formula & symmetry & system & functional & remark & volume [Å³ per atom] & measured \\
\hline
Cu$_{2}$MnHfS$_{4}$ & I-42m & - & DFT-PBEsol & not the ground state & 19.4 & - \\
InGa$_{2}$As$_{3}$ & Pm & ordered Pm structure with 44% unlike-atom pairs & DFT (LDA) & - & 24.0 & - \\
HfPtSi$_{2}$ & Pmma & - & DFT-PBE & - & 16.5 & - \\
AgRhPtBi & F-43m & - & MACE-MPA-0 (machine-learned potential) & - & 18.4 & - \\
Na2Re2AsP & P4mm & +1.5% biaxial strain in the (001) plane & PET-OMat-S (machine-learned potential) & - & 19.3 & - \\
TaWMoP$_{3}$ & Amm2 & - & PET-MAD-S 1.6 (machine-learned potential) & - & 14.9 & - \\
MgPbGe$_{2}$N$_{4}$ & Cm & - & MACE-MPA-0 (machine-learned potential) & - & 14.2 & - \\
PbCd2S3 & Imm2 & - & DFT-PBEsol & - & 27.5 & - \\
MnZn$_{3}$ & P6$_{3}$/mmc & - & PET-OMat-S (machine-learned potential) & - & 14.0 & MnZn3 (Pm-3m): volume 14.38 Å³/atom (diffraction) \\
B2 MnZn & Pm-3m & (001) in-plane biaxial strain of -2.4% & DFT-PBE & - & 13.9 & unstrained MnZn (Pm-3m): volume 14.47 Å³/atom (diffraction) \\
LiCuIn$_{2}$Se$_{4}$ & I-4 & (001) in-plane biaxial strain of -3.6% & DFT-PBE & - & 25.3 & - \\
Sc$_{2}$Zn$_{2}$CP$_{2}$ & P-6m2 & - & PET-OMAD-S (machine-learned potential) & - & 16.5 & - \\
Al$_{2}$B$_{4}$N$_{5}$As & P3m1 & at p = 1.5 GPa & PBE+D3(BJ) & - & 10.3 & - \\
InCd$_{3}$ & Pm-3m & - & DFT (r2SCAN) & - & 22.7 & - \\
ZrNbO$_{4}$ & Pmmn & - & DFT (r2SCAN) & - & 10.9 & - \\
AgTaO$_{3}$ & Pm-3m & - & AM05 & - & 12.3 & AgTaO3 (R3c): volume 12.10 Å³/atom (diffraction) \\
CuSb$_{2}$GaTe$_{5}$ & P3m1 & (0001) in-plane biaxial strain of +2.4% & PBE+D3(BJ) & - & 27.3 & - \\
Cu & - & - & rSCAN & - & 11.5 & volume 11.81 Å³/atom (diffraction) \\
ZrNbCN & P4/mmm & -1.5% uniaxial strain along [001] & vdW-DF-cx & - & 11.5 & - \\
ordered InP$_{0.75}$As$_{0.25}$ & Cm & - & DFT-PBEsol & - & 26.1 & - \\
Ca$_{2}$SnO$_{4}$ & Pbam & -0.5% [001] uniaxial strain & PBE+D3 & - & 13.3 & unstrained Ca2SnO4 (Pbam): volume 13.02 Å³/atom (diffraction) \\
ordered In$_{0.5}$AlGa$_{0.5}$Se$_{3}$ & R3 & - & MACE-MPA-0 (machine-learned potential) & - & 22.5 & - \\
LaZr3Si4 & Pm & -2.25% biaxial strain in the (001) plane & DFT-PBE & - & 19.2 & - \\
ZrGa2-type TiAl$_{2}$ & - & (001) in-plane biaxial strain of -3.6% & DFT-PBEsol & - & 14.9 & unstrained TiAl2 (Cmmm): volume 16.09 Å³/atom (diffraction) \\
TiSi & Cmmm & (001) in-plane biaxial strain of +1.5% & DFT-PBE & - & 14.8 & - \\
wurtzite MgTe & - & - & DFT (r2SCAN) & - & 33.8 & volume 32.42 Å³/atom (diffraction) \\
ordered GeZr$_{0.5}$Ti$_{0.5}$O$_{3}$ & I4mm & - & r²SCAN+rVV10 & - & 13.2 & - \\
Ge$_{2}$ZrSnO$_{6}$ & P4/mmm & - & DFT (LDA) & - & 13.0 & - \\
PtPd2RuSi4 & Pm & - & SevenNet-l3i5 (machine-learned potential) & - & 14.8 & - \\
ScHfFe$_{4}$ & F-43m & - & DFT-PBEsol & - & 13.4 & - \\
SiO$_{2}$ & C2/c & - & DFT-PBE & - & 15.5 & volume 17.22 Å³/atom (diffraction) \\
MoNbTe$_{4}$ & P-6m2 & - & rev-vdW-DF2 & - & 25.9 & - \\